First-principles data

## Li4IrOsO7 (No. 1)
DFT-r2SCAN results
computed band gap: 0.16 eV

## AlN (No. 136)
DFT-HSE06 results
computed band gap: 5.20 eV
measured: AlN (hexagonal): band gap 6.2 eV (300 K, direct)

## PtAu8In (Cmmm)
DFT-r2SCAN results
computed band gap: 0.00 eV

## SrCaNCl (No. 74)
DFT-HSE06 results
computed band gap: 2.45 eV

## Rb2PdAu2(CN)4 (No. 2)
r²SCANh results
computed band gap: 2.96 eV

## ReH3CO3 (No. 31)
r²SCAN+rVV10 results
computed band gap: 4.31 eV

## YbZrO3 (No. 62)
DFT-HSE06 results
computed band gap: 1.82 eV

## Sc3PS2I2 (No. 71)
DFT-HSE06 results
computed band gap: 1.20 eV

## Ta3B (No. 63)
DFT-r2SCAN results
computed band gap: 0.00 eV

## cubic BaF2 (Fm-3m)
DD-RSH-CAM with spin-orbit coupling results
computed band gap: 12.42 eV
measured: band gap 10.6 eV (probably a direct gap, at 298 K, by two-photon absorption)

## NaGeOsO5 (No. 15)
DFT-r2SCAN results
computed band gap: 1.10 eV

## FeF3 (Fd-3m)
DFT-PBE results
computed band gap: 1.21 eV

## Tl2Hg3S4 (No. 15)
DFT-HSE06 results
computed band gap: 2.32 eV
measured: optical gap 2.05 eV (at an unstated temperature)

## CsBi2F7 (No. 225)
DFT-HSE06 results
computed band gap: 2.39 eV

## Sr4N2Cl5 (No. 71)
r²SCAN+rVV10 results
computed band gap: 0.60 eV

## GaTiTaO6 (P42nm)
DFT-HSE06 results
computed band gap: 3.56 eV